Q: What does r2SCAN give for silver substituting for cadmium (site 4 of 4) in Cd$_{4}$Zn$_{2}$Se$_{3}$Te$_{3}$ in P3m1, No. 156 (1-in-12 replacement)?
A: The unit-cell parameter a is 4.348 angstrom, the unit cell dimension c is 21.68 angstrom, the mean dopant-site bond length (CN = 4) is 2.680 angstrom and the lattice volume change on a per-atom basis is -0.703 %.

Q: What does r2SCAN give for titanium substituting for zirconium in Sc$_{3}$ZrGe$_{2}$C$_{2}$ in P3m1, No. 156 (1-in-4 replacement)?
A: The unit-cell parameter a is 3.315 angstrom, the unit cell dimension c is 13.76 angstrom, the mean dopant-site bond length (CN = 3) is 2.145 angstrom and the lattice volume change on a per-atom basis is -1.397 %.

Task: estimate the r2SCAN result for Ag substituting for Mg in Ca2MgZn3 in P63/mmc (1 in 6).
Answer: unit-cell parameter a 5.689 angstrom, unit cell dimension c 9.111 angstrom, mean dopant-site bond length (CN = 6) 2.797 angstrom and lattice volume change on a per-atom basis -1.212 %

Task: estimate the HSE06 result for lead substituting for chromium in Zn$_{2}$CrAl$_{3}$O$_{8}$ in R$\bar{3}$m, No. 166 (1-in-4 replacement).
Answer: unit-cell parameter a 5.752 angstrom, unit cell dimension c 14.50 angstrom, mean dopant-site bond length (CN = 6) 2.240 angstrom and lattice volume change on a per-atom basis 2.627 %

Task: estimate the r2SCAN result for molybdenum substituting for scandium in ScZrN$_{2}$ in P4/mmm, No. 123 (1-in-8 replacement).
Answer: unit-cell parameter a 3.206 angstrom, unit cell dimension c 4.515 angstrom, mean dopant-site bond length (CN = 6) 2.310 angstrom and lattice volume change on a per-atom basis -0.779 %

Task: estimate the r2SCAN result for ScGe in Cmcm, No. 63.
Answer: unit-cell parameter a 4.005 angstrom, lattice constant b 10.09 angstrom and unit cell dimension c 3.773 angstrom
Experiment gives it a = 4.007, b = 10.06, c = 3.762 Å (powder, diffraction, on the paper's own axes).

Q: What does r2SCAN give for BaSrPt in F$\bar{4}$3m, No. 216?
A: The unit-cell parameter a is 7.547 angstrom, the density is 6.489 g/cm3, the ⟨d$_{NN}$⟩ is 3.268 angstrom and the shortest interatomic distance is 3.268 angstrom.

Q: What does r2SCAN give for Ba2F2BrI in P4mm?
A: The unit-cell parameter a is 4.572 angstrom and the unit cell dimension c is 7.968 angstrom.